Hg$_{2}$Zr$_{5}$N$_{4}$ [P-3m1, #164] by a learned potential, on slabs that it relaxed and DFT didn't → mean surface energy γ of the equilibrium morphology (slabs relaxed by ML force field, not by DFT) 1.54 J m⁻², relative area of the predominant {hkl} family on the equilibrium crystal shape (ECS), from MLIP-optimized slabs without DFT reoptimization 64 %, equilibrium morphology flatness from MLFF-optimised slabs without DFT re-optimisation 1.42, Wulff shape elongation (MLIP-relaxed slabs, no DFT relaxation) 1, equilibrium morphology sphericity (slabs optimised by ML potential, not by DFT) 0.85
In2O3: In2O3 with 1 N and 2 H added, in charge state −1, structure 776a2a by our DFT code (PBEsol) → ΔE vs. initial structure -3.14 eV
ThSi2-type BaGe2 [I41/amd], (110) surface by DFT (PBE) → surface energy per unit area 0.48 J m⁻²
InAlF$_{6}$ [R-3, #148] by r2SCAN meta-GGA → volume per atom 12.5 Å³ per atom
beryllium molybdate [I-4, #82] by r2SCAN meta-GGA → ρ 2.44 g/cm3, energy relative to competing phases 13 meV/atom, cohesive energy E$_{c}$ 5.82 eV/atom
ZnTe (Cu doping 10^15.87/cm³, Cl doping 10^16/cm³, growth temp. 475°C, anion share 1) by our DFT code (r2SCAN) → common logarithm of the number of holes per cubic centimeter 17.86, E$_{A}$ − E$_{V}$ 0.0873 eV, log10 dopant solubility [cm^-3] 20.08, chemical-potential supersaturation 0.355 eV
diamond (C) crystal grown at a temperature of 1700 °C with 10^20.1 boron atoms per cubic centimeter by VASP (PBEsol) → common logarithm of the number of holes per cubic centimeter 19.77, chemical-potential supersaturation -0.200 eV
KCu$_{3}$S$_{2}$ [P-3m1, #164] by r2SCAN meta-GGA → ρ 3.49 g/cm3, cohesive energy E$_{c}$ 3.67 eV/atom [expt.: KCu3S2 (CsAg3S2 type, C2/m): density = 4.46 g/cm³ (X-ray density, X-ray diffraction)]
Tl$_{2}$Cu$_{2}$GeS$_{4}$ [Ccce, #68] by HSE06+D3 → theoretical lowest direct bandgap 1.77 eV, ρ 6.54 g/cm3, energy relative to competing phases 9 meV/atom
Au$_{2}$Ge$_{5}$Te$_{6}$Se$_{2}$ [P-3m1, #164] by r2SCAN meta-GGA → volume per atom 25.6 Å³ per atom
PaOSe [P4/nmm, #129] by r2SCAN meta-GGA → ρ 9.94 g/cm3, energy relative to competing phases -70 meV/atom, cohesive energy E$_{c}$ 6.73 eV/atom, total DOS at the Fermi energy 0.38 per eV per atom
LT-lithium cobalt oxide by r2SCAN meta-GGA → G 110 GPa, E 273 GPa [expt.: LiCoO2 (R-3m): shear modulus = 80 GPa (pulse-echo ultrasound), Young's modulus = 198 GPa (pulse-echo ultrasound)]
Pt/Re/Ru(0001) (ε = −0.2%, T = 190 °C) by RPBE → mean d-band energy -2.97 eV, lowest swap energy with the first subsurface layer 0.27 eV, CO adsorption energy E$_{ads}$ -0.913 eV
Ag$_{2}$ZrI$_{6}$ [R-3, #148] by r2SCAN+rVV10 → net magnetic moment μ 0.00 μ_B/atom
(10-17) BaLaS$_{2}$ surface [R-3m, #166] by DFT (PBE) → work function Φ 2.47 eV
SrMo$_{2}$N$_{3}$ [P-6m2, #187] by r2SCAN meta-GGA → ρ 7.78 g/cm3, cohesive energy E$_{c}$ 5.22 eV/atom, total DOS at the Fermi energy 0.17 per eV per atom
(001) BaIr$_{2}$B$_{2}$ surface [I4/mmm, #139], alternative slab cut by DFT (PBE) → surface energy per unit area 0.99 J m⁻²
(112) AcNiGe$_{2}$ surface [I4$_{1}$/amd, #141], treated as non-magnetic by r2SCAN meta-GGA → surface energy per unit area 1.06 J m⁻²
Sr$_{2}$CuNiN$_{2}$ [Pmmm, #47] by r2SCAN meta-GGA → E$_{form}$ -0.58 eV/atom
ZrBeSi [P63/mmc], (10-12) surface by RPBE → DFT-RPBE adsorption energy E$_{ads}$ of N -1.88 eV
ReAlSi [P4/nmm, #129] by DFT-LDA → volume per atom 13.2 Å³ per atom
RbAl(HPO$_{3}$)$_{2}$ [P-3m1, #164] by PBE0 → E$_{g}$^PBE0 6.98 eV
Cd(BF$_{4}$)I [C2, #5] by vdW-DF-cx → E$_{form}$ -2.20 eV/atom
defect chalcopyrite HgAl$_{2}$Te$_{4}$ by HSE06+D3 → volume per atom 30.5 Å³ per atom
TlBi(AsO4)2 [I-4] by r2SCAN meta-GGA → ρ 7.84 g/cm3, energy relative to competing phases 3 meV/atom, cohesive energy E$_{c}$ 4.01 eV/atom
BaScSn [P4/nmm, #129] by r2SCAN meta-GGA → largest atomic magnetic moment 0.47 μ_B, J$_{s}$ 0.00 T, magnitude of the spin polarisation P at the Fermi energy 0.0 %, FM stabilisation energy against the most favourable competing order -8 meV per magnetic atom
layered LiRhO2 [R-3m], (0001) surface by band alignment in G0W0 (on r2SCAN's bands) → G0W0 ionization potential 3.57 eV, one-shot GW electron affinity at the most stable facet 0.41 eV
Ra3BiBO3 [Pmn21] by r2SCAN+rVV10 → E$_{form}$ -2.32 eV/atom
Ac2RuGa [Pmmn], (001) surface by r2SCAN+rVV10 → work function Φ 2.43 eV
Pt5GaP [P4/mmm], (112) surface by r2SCAN meta-GGA → work function Φ 5.32 eV
SnO, doped with 10^18.8 cm⁻³ Na, grown at 300 °C with anion share 1 by our DFT code (r2SCAN) (remark: an upper limit) → log10 of the number of compensating elementary charges per cm³ 12
HfB2O5 [P21/c] by HSE06 hybrid DFT → theoretical lowest direct bandgap 6.42 eV